With r²SCAN, we obtain for MnHfF6 in R-3 a V/N of 16.0 Å³/atom.

Calculations on BaMnGe in P4/nmm with r²SCAN yield a V/N of 26.9 Å³/atom. Measurements on it find a volume of 26.73 Å³/atom (diffraction).

Calculations on Cs4Ni3PtO8 in Cm with r²SCAN (remark: the magnetic order is undecided) yield a site magnetic moment (max.) of 0.68 μ_B, a saturation magnetisation μ_0M_s of 0.00 T and an energy advantage of parallel spin alignment over the best alternative arrangement of -1 meV per magnetic atom.

Calculations on Heusler MgNi2Sn with r²SCAN yield a bulk modulus B of 130 GPa.

With r²SCAN, we obtain for tetragonal lithium yttrium tetrafluoride an elastic shear modulus of 33.8 GPa and a modulus of elasticity of 90 GPa. When LiYF4 (I41/a) is measured, the shear modulus is 32 GPa and the Young's modulus is 75 GPa.

With HSE, we obtain for RhVO4 in Cmcm a calculated band gap Eg of 0.41 eV.

Calculations on Ca6Sn5Si7O30 in P-1 with r2SCANh yield an E_form of -2.82 eV/atom.

Calculations on TaWB2 in P63/mmc with r²SCAN yield an elastic shear modulus of 66 GPa and a modulus of elasticity of 183 GPa.

Calculations on CrVO3(OH) in Pm with r2SCAN+U+rVV10 fit to orders yield a magnon bandwidth from energy mapping of 134 meV, a Weiss temperature θ from a fit to spin-configuration energies of 144 K and a spin-wave stiffness constant from a fit to the energies of magnetic configurations of 93 meV Å².

Calculations on MgAl2H8 (magnesium aluminium hydride) in P2 with HSE yield a calculated min. direct gap of 4.89 eV.

With r²SCAN, we obtain for Mn2Cu3Be3 in I4/mmm a V/N of 10.9 Å³/atom.

With r2SCAN+rVV10, we obtain for ordered Cs0.75Rb0.25I in Pm-3m a bulk modulus B of 11 GPa.

Calculations on Ba2SrWO6 in Fm-3m with PBE0 yield a calculated min. direct gap of 5.08 eV and a crystal density of 6.71 g/cm³.

With HSEsol, we obtain for K2NaSb in P63/mmc a calculated band gap Eg of 0.97 eV.

Calculations on CaNi2AlO6 in C2 with r2SCAN+rVV10 yield a V/N of 11.3 Å³/atom.

With r²SCAN, we obtain for Sr2Ir2GeAs in P21 a magnetic moment of 0.00 μ_B/atom.

With r2SCAN+rVV10, we obtain for Rb3Pd2Sc3Se10 in Cm a crystal density of 4.53 g/cm³, an energy relative to the most stable decomposition products of 44 meV per atom and a cohesive energy Ec of 4.14 eV/atom.

Calculations on As2P2Te in P212121 with r²SCAN yield an E_form of 0.04 eV/atom.

With r²SCAN, we obtain for URu3B2 in P6/mmm a magnetic moment of 0.22 μ_B/atom.

Calculations on ordered Ta0.5Nb0.5N in I-4 with r²SCAN yield an E_form of -1.11 eV/atom.

Calculations on BaSnSiS4 in P21 with r2SCAN+rVV10 yield a magnetic moment of 0.00 μ_B/atom.

Calculations on RaHfF6 in R-3 with PBE0 yield a calculated min. direct gap of 10.03 eV, a crystal density of 6.58 g/cm³ and an energy relative to the most stable decomposition products of -24 meV per atom.

With r²SCAN, we obtain for LuIr3B2 in P6/mmm a V/N of 13.2 Å³/atom.

With r²SCAN, we obtain for Ti5O8 in C2/m a V/N of 10.6 Å³/atom.

With r²SCAN, we obtain for TmAg4Ga in P63mc a V/N of 18.5 Å³/atom.

Calculations on Th6Si2P in I4/mcm with r²SCAN yield a calculated band gap Eg of 0.00 eV.

With r2SCAN+U+rVV10, we obtain for LiTl2FeCl6 in P21/c a site magnetic moment (max.) of 4.06 μ_B, a saturation magnetisation μ_0M_s of 0.00 T and an energy advantage of parallel spin alignment over the best alternative arrangement of -9.6 meV per magnetic atom.

With PBEsol against the same mixture, we obtain for Gd(OH)3·H2O in P21 (compare: mixture) a PBEsol decomposition energy ΔE_decomp (compound minus competing-phase mixture) of 12 meV per atom.

With r²SCAN, we obtain for MoRuB in P-62m a bulk modulus B of 320 GPa.

Calculations on TlRa2PaO6 in R-3 with HSE yield a calculated min. direct gap of 4.17 eV.

With r²SCAN, we obtain for K2PtCl6-type potassium hexahydridosilicate a crystal density of 1.60 g/cm³, an energy relative to the most stable decomposition products of -84 meV per atom and a cohesive energy Ec of 2.52 eV/atom.

Calculations on Sr2Cu2O5 in Pmma with r²SCAN yield an E_form of -1.75 eV/atom.